{"compound": "Ca₃Au₈", "space_group": "Im-3m", "system": "at 6 GPa", "method": "SCAN", "density of states within about 0.4 eV of the Fermi energy [states/eV per atom]": 0.386}
{"compound": "Sr₂TiSnO₆", "space_group": "I4/m", "system": "at 8 GPa", "method": "PBE", "remark": "without LO-TO splitting", "ω_max(Γ) [cm-1]": 805}
{"compound": "HfSiO₄", "space_group": "I4₁md", "method": "PBEsol", "volume per atom [A^3/atom]": 10.1, "experiment": "HfSiO4 (I41/amd): volume 10.73 Å³/atom (diffraction)"}
{"compound": "SnGeSi₂O₈", "space_group": "Pm", "system": "(100) biaxial strain, ε = -1.5%", "method": "SevenNet-l3i5 (machine-learned potential)", "strain-induced change in total energy [meV atom⁻¹]": 5.674, "average of the two in-plane principal stresses (tension taken as positive) [GPa]": -6.411}
{"compound": "Zn₂ZrTiO₆", "space_group": "R-3", "system": "100% unlike-species pairs, R-3 ordering", "method": "LDA", "remark": "doubtful: it includes the strain energy of another functional's geometry", "ΔHf [eV per atom]": -2.75}
{"compound": "NiHgF₃", "space_group": "Pm-3m", "system": "ferromagnetically ordered", "method": "BLYP+U", "net magnetization [μB/atom]": 0.41}
{"compound": "In₂AlAs₂Sb", "space_group": "Imm2", "system": "+2.4% strain applied along the [001] axis", "method": "PBE", "volume per atom [A^3/atom]": 30.0}
{"compound": "Pb₄SnS₃Te₂", "space_group": "I4mm", "method": "PBE", "volume per atom [A^3/atom]": 30.9}
{"compound": "LiPdGa₂", "space_group": "Fm-3m", "method": "PBEsol", "volume per atom [A^3/atom]": 14.2, "experiment": "volume 13.87 Å³/atom (diffraction)"}
{"compound": "Ni3Au3Sn2", "space_group": "Pmm2", "method": "MACE-MPA-0 (machine-learned potential)", "remark": "without LO-TO splitting", "ω_max(Γ) [cm-1]": 172}
{"compound": "LiBr", "space_group": "P6₃/mmc", "system": "(10-10) biaxial strain, ε = -3%", "method": "PBE0", "calculated VBM–CBM gap [eV]": 6.89, "experiment": "unstrained LiBr (rock salt, Fm-3m): band gap 7.6 eV (mostly low-temperature values)"}
{"compound": "Ag₂LiScCl₆", "space_group": "Fm-3m", "system": "at 6 GPa", "method": "PBE", "harmonic mean of the directional hole effective masses [m_0]": 1.212}
{"compound": "tetragonal ZrO₂", "system": "+2% strain applied along the [001] axis", "method": "rigid-ion Morse (force field)", "remark": "doubtful", "strain-induced change in total energy [meV atom⁻¹]": 8.520, "longitudinal stress in uniaxial tension (+) or compression (−) [GPa]": 12.31}
{"compound": "PbCaZrTiO6", "space_group": "F-43m", "method": "r²SCAN", "me* [m_0]": 0.72}
{"compound": "MgF₂", "space_group": "Pa-3", "method": "PBE", "calculated VBM–CBM gap [eV]": 7.42, "experiment": "MgF2 (P42/mnm): optical gap 11.8 eV (single crystal)"}
{"compound": "W₂SSe₃", "space_group": "P3m1", "system": "+1% strain applied along the [1-100] axis", "method": "GW (G0W0 from PBE)", "calculated VBM–CBM gap [eV]": 1.17}
{"compound": "Cs₂CdPbBr₆", "space_group": "Fm-3m", "system": "+2% (001) biaxial strain, out-of-plane dimension fixed", "method": "LAK", "harmonic mean of the directional hole effective masses [m_0]": 0.558}
{"compound": "AlB₃N₃As", "space_group": "Pmm2", "method": "HSE06", "calculated direct band gap [eV]": 1.814}
{"compound": "TlInS₂-III", "method": "LDA", "arithmetic mean of the Voigt and Reuss shear moduli [GPa]": 27.43, "Hill Young's modulus EH [GPa]": 71.34, "C11 [GPa]": 96.84, "C12 [GPa]": 43.34, "C13 [GPa]": 40.64, "C33 [GPa]": 92.88}
{"compound": "Cs₂PtC₂", "space_group": "P-3m1", "method": "PET-MAD-S 1.6 (machine-learned potential)", "ΔHf [eV per atom]": -0.20}
{"compound": "Ge₃Sn₃N₈", "space_group": "P-6", "method": "PBE", "me* [m_0]": 0.15}
{"compound": "Ba₂ZnTeO₆", "space_group": "Fm-3m", "system": "(001) biaxial strain, ε = +2%", "method": "PBEsol", "lowest zone-center optical phonon frequency (negative if imaginary) [cm-1]": 74.55}
{"compound": "GeSb₂Se₄", "system": "nanosheet", "method": "MACE-MPA-0 (machine-learned potential)", "ΔHf [eV per atom]": -0.24}
{"compound": "Ti₃Bi", "space_group": "P6₃/mmc", "method": "LDA", "density of states within about 0.2 eV of the Fermi energy [states/eV per atom]": 1.510}
{"compound": "AuInSn₃", "space_group": "Cc", "method": "PET-MAD-S 1.6 (machine-learned potential)", "lowest zone-center optical phonon frequency (negative if imaginary) [cm-1]": 35.89}
{"compound": "AgIrCo₂", "space_group": "P4/mmm", "method": "PET-OMat-S (machine-learned potential)", "volume per atom [A^3/atom]": 13.7}
{"compound": "WMoTe4", "system": "sheet", "method": "HSE06@PBE", "CBM depth below vacuum [eV]": 3.34}
{"compound": "w-BN", "space_group": "P63mc", "system": "+2% biaxial strain in the (10-10) plane", "method": "PBEsol", "lowest zone-center optical phonon frequency (negative if imaginary) [cm-1]": 463.1}
{"compound": "YScN₂", "space_group": "C2/m", "method": "LDA", "volume per atom [A^3/atom]": 12.5}
{"compound": "ZrWN₂", "space_group": "P-6m2", "system": "+1% strain applied along the [0001] axis", "method": "PBEsol", "calculated VBM–CBM gap [eV]": 0.00}
{"compound": "RbKFeF₄", "space_group": "P4/mmm", "method": "r²SCAN", "net magnetization [μB/atom]": 0.00}
{"compound": "wolframite-type NiWO₄", "system": "-2.4% strain applied along the [001] axis", "method": "PBEsol", "net magnetization [μB/atom]": 0.33}